Computed values

## NaLiAg2HfS4 (space group P-42m), -2% biaxial strain in the (001) plane
r²SCAN results
remark: without LO-TO splitting
ω_max(Γ): 428 cm-1

## Ni5Al3 (space group Cmmm)
HSE12s results
calculated bandgap: 0.00 eV

## Ta4Nb4Ni3Pd (space group I4mm)
GGA-PBEsol results
density of states within about 0.4 eV of the Fermi energy: 0.823 states/eV per atom
E_mix (ref. TaNbPd and TaNbNi, both P4/nmm): 10.81 meV atom⁻¹

## In2Sb (space group P6_3/mmc)
HSE results
calculated bandgap: 0.00 eV

## KScIn2Br6 (space group R3)
r²SCAN results
remark: doubtful: two programs disagree under PBEsol
unit-cell parameter c: 19.26 Å

## ZrSn2S5Se (space group Cm)
HSE results
calculated bandgap: 1.21 eV

## t-ZrO2, +2% uniaxial strain along [100]
rigid-ion Morse (force field) results
atomic volume: 11.1 Å^3/atom
measured: unstrained ZrO2 (P42/nmc): volume = 11.16 Å³/atom (diffraction)

## Lu3Zr (space group Pm-3m)
GGA-PBEsol results
wavenumber of the lowest-lying optical phonon at the Brillouin zone centre (negative if imaginary): 93.39 cm-1
EPC constant λ: 0.595
average distance an electron travels between collisions at 300 K: 2.725 nm

## ordered Cd0.25Hg0.25Zn0.5S (space group R3m), -3% uniaxial strain along [11-20]
HSE results
lattice parameter along the a axis: 4.003 Å
unit-cell parameter c: 39.77 Å
density: 5.279 g/cm3
average nearest-neighbor distance ⟨d_NN⟩: 2.407 Å
shortest Hg–neighbor distance in the first coordination shell: 2.504 Å
maximum first-shell bond length around mercury: 2.525 Å

## CaZnAl (space group C2/m)
PET-MAD-S 1.6 (machine-learned potential) results
ΔH_f: -0.34 eV atom⁻¹

## KAuGe2 (space group P4/mmm)
r²SCAN results
directional harmonic mean hole mass ⟨1/m_h*⟩⁻¹: 0.468 m0

## Ni2PbO4 (space group Fd-3m)
PBEsol+U results
net magnetization: 0.57 Bohr magnetons per atom

## Hf2NbAs (space group P4/mmm)
HSE results
ΔH_f: -0.54 eV atom⁻¹

## TiVSn2O8 (space group Immm)
PET-OMat-S (machine-learned potential) results
wavenumber of the lowest-lying optical phonon at the Brillouin zone centre (negative if imaginary): 39.33 cm-1

## NiNb2O6 (space group C2/m)
HSE results
remark: without LO-TO splitting
ω_max(Γ): 888 cm-1
measured: NiNb2O6 (columbite, orthorhombic, Pbcn): highest zone-centre phonon = 882 cm⁻¹ (powder, 300 K, micro-Raman)

## ordered AlP0.5Sb0.5 (space group P-4m2), +1% biaxial strain in the (110) plane
r²SCAN results
strain perpendicular to the (110) plane: -0.958 %

## CrWPt2 (space group C2/m)
PET-OMat-S (machine-learned potential) results
atomic volume: 14.8 Å^3/atom

## In2B2PSbAs2 (space group Pm)
r²SCAN results
calculated bandgap: 0.00 eV

## Sc2AsTe (space group P63/mmc), -3% biaxial strain in the (0001) plane
TM results
atomic volume: 21.6 Å^3/atom

## V2Pd (space group P4/nmm), at 2 GPa
r²SCAN results
atomic volume: 13.7 Å^3/atom

## ordered Ge0.5Si0.5O2 (space group Cmmm)
GGA-PBEsol results
ΔH_f: -2.26 eV atom⁻¹

## ordered Ba0.25Ca0.75Pb2 (space group R32)
GGA-PBEsol results
wavenumber of the lowest-lying optical phonon at the Brillouin zone centre (negative if imaginary): -57.80 cm-1

## CsPbAlCl6 (space group P312)
MACE-MPA-0+D3(BJ) (machine-learned potential) results
bulk modulus B: 17 GPa

## Sc3Ni2Zn (space group P4/mmm), +2.4% biaxial strain in the (100) plane
r2SCAN-L results
atomic volume: 17.0 Å^3/atom

## ordered K0.5Rb1.5Se0.5Te0.5 (space group R3m)
r²SCAN results
ΔH_f: -1.23 eV atom⁻¹

## Al5P3Bi2 (space group R3m), on the lattice of Al5P3Sb2
GGA-PBEsol results
wavenumber of the lowest-lying optical phonon at the Brillouin zone centre (negative if imaginary): 21.30 cm-1

## V6CoSe2 (space group P-62m)
GGA-PBEsol results
elastic constant C33: 262.9 GPa
elastic constant C44: 60.95 GPa
Poisson's ratio (Voigt–Reuss–Hill average): 0.343
polycrystalline longitudinal elastic wave velocity v_l: 6.229 km s⁻¹
transverse acoustic velocity v_T in polycrystalline form: 3.043 km s⁻¹
Debye characteristic temperature from elastic data: 430.8 K

## SnSeTe (space group P-3m1)
LDA+SOC results
remark: doubtful
density of states within about 0.2 eV of the Fermi energy: 0.704 states/eV per atom

## ordered Mg0.5Cd0.5SiSb1.5P0.5 (space group P1)
r²SCAN results
calculated bandgap: 1.07 eV

## CaAg2 (space group Imma), +3% biaxial strain in the (010) plane
HSE results
density of states within about 0.2 eV of the Fermi energy: 0.332 states/eV per atom
strain energy per atom: 13.74 meV atom⁻¹
average in-plane stress (σ_xx + σ_yy)/2 (tensile > 0): 2.842 GPa

## RuIr3 (space group Cmmm)
r²SCAN results
bulk resistivity at room temperature: 5.9 μΩ-cm

## MgBiSbF12 (space group P1)
vdW-DF2 results
calculated bandgap: 2.03 eV